Formula & Space group & Case & Theory & Remark & Result & measured \\
\hline
PtPd2Cu9 & P4/mmm & neutral missing platinum atom, 48-atom cell, from the pure elements & r²SCAN+SOC & doubtful: it includes the strain energy of another functional's geometry & ΔE_f 1.91 eV & - \\
Cs2SnHg2Te4(010) slab & C2/m & 7.0 Å film & HSE06 hybrid DFT & - & calculated direct gap E_g,dir 1.716 eV & - \\
ScAl2Si & I-4m2 & neutral Al-on-Si antisite, 36-atom cell & r2SCAN meta-GGA & - & mean radial shift ⟨Δr⟩ of the defect's first neighbours (negative if inward) -0.001 angstrom; displacement d_max of the most displaced host atom 0.078 angstrom & - \\
NbRh5 & - & (100) film, about 8 Å thick, with Mo for the outermost Nb & rMS-RPBEl & - & mean density of states in a window of roughly ±0.2 eV centred on E_F 1.267 states/eV per atom & - \\
magnesium pyrovanadate (Mg2V2O7) & C2/m & - & SevenNet-0 (machine-learned potential) & - & V/N 12.6 Å^3/atom & Mg2V2O7 (P-1): volume = 12.13 Å³/atom (diffraction) \\
In2GaAlSb4 & P-4m2 & - & r²SCAN-L & - & calculated max. energy gap near E_F 0.306 eV; calculated electronic gap between occupied and empty levels 0.306 eV & - \\
K2NaMnCl6 & I4/m & neutral Cl vacancy (2-fold site), 30-atom cell & r2SCAN meta-GGA & - & net spin magnetisation per cell 13 μB; largest single-site spin moment (m_max) 4.184 μB & - \\
TaWMo2S8 & Pm & neutral W-on-Mo antisite (site 2 of 2), 24-atom cell, from the pure elements & PET-OMAD-S (machine-learned potential) & doubtful: it includes the strain energy of another functional's geometry & ΔE_f 0.20 eV & - \\
CuGaBr4 & I-4 & substitutional tellurium on the bromine site, 1 in 20 & N12 & - & net spin magnetisation per cell 1 μB; largest single-site spin moment (m_max) 0.330 μB & - \\
BaRhIn2(001) slab & Cmcm & 16.0 Å film & r2SCAN meta-GGA & - & specific surface energy 0.85 J/m² & - \\
Ba2SrHf2O7 & I4/mmm & neutral strontium-on-hafnium antisite defect, 24-atom cell, from the pure elements & HSE06 hybrid DFT & doubtful: it includes the strain energy of another functional's geometry & ΔE_f 10.98 eV & - \\
Ta4Ir4Al7Pb & I4/mmm & middle pair & r2SCAN meta-GGA & - & closest separation of the Pb atom pair 3.518 angstrom & - \\
BiRu2AlO6 & R3 & neutral Al vacancy, 40-atom cell, from the pure elements & SevenNet-l3i5 (machine-learned potential) & - & ΔE_f 5.06 eV & - \\
LaNiRuGe2 & I-4m2 & neutral Ru-on-Ge antisite, 25-atom cell & r2SCAN meta-GGA & - & mean density of states in a window of roughly ±0.4 eV centred on E_F 0.624 states/eV per atom & - \\
indium(I) sulfide (In2S) & R-3m & substitutional thallium on the indium site (3-fold site), 1 in 16 & PET-OMAD-S (machine-learned potential) & - & substitution energy E_sub 0.13 eV & - \\
Ru2Co3 & - & (100) film, about 11 Å thick ({211} on the underlying cubic axes) & r2SCAN meta-GGA & - & magnetic moment per atom 1.40 μ_B/atom & - \\
Cs2CuAuI6(100) slab & I4/mmm & 12.1 Å film & DFT (PBEsol) & - & ionization potential 5.61 eV & - \\
Mn2Fe(001) slab & C2/m & 11.2 Å film & SOGGA & - & workfunction 4.89 eV & - \\
PtGeS & Pca2_1 & - & HSE06 hybrid DFT & - & calculated direct gap E_g,dir 1.976 eV & - \\
CaHf2Ni9 & C2/m & substitutional platinum on the nickel site (site 2 of 3), 1 in 27 & DFT (PBEsol) & doubtful: two programs disagree under PBEsol & net spin magnetisation per cell 1.329 μB & - \\
Pt2AgGa & P4/mmm & substitutional aluminum on the gallium site, 1 in 8 & r2SCAN meta-GGA & - & substitution energy E_sub -1.08 eV & - \\
Sr2AuCu & P21/m & (010) surface, 8.9 Å film & HSE06 hybrid DFT & doubtful: it includes the strain energy of another functional's geometry & specific surface energy 0.56 J/m² & - \\
Pd5Ag & Cmmm & (010) surface, 17.6 Å film & vdW-DF3-opt2 & - & workfunction 5.48 eV & - \\
CsRbAgP & Ama2 & - & DFT (PBEsol) & - & V/N 31.9 Å^3/atom & - \\